First-principles data

* ZrSi3O8 (space group No. 65): GGA-PBEsol V/N 9 A^3/atom
* AuI (space group No. 186): PET-OMAD-S (machine-learned potential) V/N 32 A^3/atom; vs measured: AuI (P42/ncm): volume 32.48 Å³/atom (diffraction)
* BAlAs2 (space group P-3m1): r²SCAN V/N 15 A^3/atom
* LuTaO4 (space group No. 30): r2SCAN+rVV10 (remark: doubtful: it relaxed to a cell whose proportions differ from the given one's by over 8%) V/N 12 A^3/atom; vs measured: LuTaO4 (P2/c): volume 11.92 Å³/atom (diffraction)
* Ga3AlAs4 (space group No. 156), +1% biaxial strain in the (0001) plane: GFN1-xTB (tight binding) V/N 24 A^3/atom
* CdI2-type SnSe2: LDA V/N 24 A^3/atom; vs measured: volume 25.64 Å³/atom (diffraction)
* monoclinic Cu6Sn5, +1.5% biaxial strain in the (001) plane: r²SCAN V/N 18 A^3/atom; vs measured: unstrained Cu6Sn5 (C2/c): volume 17.78 Å³/atom (diffraction)
* ScHf2TaO8 (space group I-4), +2% biaxial strain in the (001) plane: GGA-PBEsol V/N 11 A^3/atom
* CdZnS2 (space group No. 156), -3.6% uniaxial strain along [0001]: GGA-PBE V/N 23 A^3/atom
* TiCoNi2Al2 (space group No. 38), at 12 GPa: MS2 V/N 12 A^3/atom
* thiospinel FeCo2S4: RPBE V/N 15 A^3/atom
* HfTi2VO8 (space group Pm), +2.4% uniaxial strain along [100]: GGA-PBEsol V/N 11 A^3/atom
* MgCdSn2O6 (space group No. 146), at 3 GPa: MACE-MPA-0 (machine-learned potential) V/N 12 A^3/atom
* Ba2BiTaO6 (space group No. 123): GGA-PBE V/N 16 A^3/atom
* Cd2SSe (space group No. 6), -0.5% uniaxial strain along [100]: GGA-PBEsol V/N 26 A^3/atom
* hexagonal CdTe: r²SCAN V/N 35 A^3/atom; vs measured: CdTe (F-43m): volume 34.01 Å³/atom (diffraction)
* HfNbTi2O8 (space group Cm): GGA-PBEsol V/N 13 A^3/atom
* Li5ScN2Te (space group No. 123): PET-OMat-S (machine-learned potential) V/N 16 A^3/atom
* Ba2BiNbO6 (space group No. 25): rVV10 (remark: doubtful) V/N 18 A^3/atom
* monoclinic ZrO2, +1% uniaxial strain along [001]: rigid-ion Morse (force field) V/N 12 A^3/atom; vs measured: unstrained ZrO2 (P21/c): volume 11.88 Å³/atom (diffraction)
* Zn2SeTe (space group No. 3), +1.2% biaxial strain in the (100) plane: Stillinger-Weber (force field) (remark: doubtful: it relaxed to a cell whose proportions differ from the given one's by over 8%) V/N 24 A^3/atom
* epsilon-FeSi (space group P213): GGA-PBEsol V/N 11 A^3/atom
* Li2PdS2 (space group No. 71): r²SCAN V/N 18 A^3/atom
* YSc3InN5 (space group No. 63): GGA-PBEsol V/N 12 A^3/atom